First-principles data

1. Co1 Cr3 Ni1 Pd1 (P4mm, #99): GGA-PBE (remark: doubtful) net spin moment 0.8 μ_B/atom
2. Ge1 Si4 Sn1 (P3m1, #156): PET-MAD-S 1.6 (machine-learned potential) formation energy 0.1 eV atom⁻¹
3. O10 Ta3 V1 (Pm, #6), (001) biaxial strain, ε = -3%: GGA-PBEsol hole conductivity effective mass (directional harmonic mean) 2.219 m₀, strain energy 30.77 meV/atom, direction-averaged in-plane stress σ$_{ip}$ (positive for tension) -11.73 GPa
4. ordered In$_{0.25}$Ga$_{0.75}$Se$_{0.75}$S$_{0.25}$ (P3m1, #156): PET-MAD-S 1.6+D3(BJ) (machine-learned potential) mean atomic volume 25 Å³/atom
5. I2 La1 N2 Sb1 (Pmm2, #25), at 4 gigapascals: PBE+D3(BJ) mean atomic volume 24 Å³/atom
6. wurtzite cadmium sulfide, uniaxial strain ∥ [11$\bar{2}$0]: +1%: PBE+D3(BJ) mean atomic volume 25 Å³/atom [measured: unstrained CdS (P63mc): volume = 25.12 Å³/atom (diffraction)]
7. ordered Zn$_{0.5}$Hg$_{0.5}$S$_{0.5}$Te$_{0.5}$ (P3m1, #156): Stillinger-Weber (force field) lowest zone-center optical phonon frequency (negative if imaginary) 60.00 cm^-1
8. LuBi2N3 (Immm): MACE-MPA-0 (machine-learned potential) mean atomic volume 16 Å³/atom
9. Cr2 Mo1 O9 (P4/mmm, #123): CHGNet 0.3.0 (machine-learned potential) mean atomic volume 13 Å³/atom
10. Cu1 Pt7 (Fm$\bar{3}$m, #225): GGA-PBEsol mean atomic volume 15 Å³/atom [measured: volume = 14.77 Å³/atom (diffraction)]
11. ordered WSe$_{1.25}$Te$_{0.75}$ (P3m1, #156), (0001) biaxial strain, ε = +0.75%: PBE+D3(BJ) relative change in the (0001) interplanar spacing -0.307 %
12. ordered Si$_{0.5}$Sn$_{0.5}$ (P6$_{3}$mc, #186): HSE calculated E$_{g}$ 0.8 eV
13. WTe$_{2}$ (tungsten ditelluride), 2D slab, strained +0.75% along both in-plane axes: PBE+SOC hole conductivity effective mass (directional harmonic mean) 0.272 m₀, strain energy 1.202 meV/atom, avg. in-plane σ$_{2D}$ (tension > 0) 0.734 N/m
14. C4 Nb3 Ti3 (P$\bar{3}$m1, #164): GGA-PBEsol formation energy -0.6 eV atom⁻¹
15. CuAu-type In$_{0.5}$Ga$_{0.5}$As, ε$_{biax}$ = +1.6% in the (001) plane, all other strains zero: CHGNet 0.3.0 (machine-learned potential) strain energy 4.333 meV/atom, direction-averaged in-plane stress σ$_{ip}$ (positive for tension) 1.524 GPa
16. Ge4SSe3 (Pm): r2SCAN+rVV10 mean atomic volume 23 Å³/atom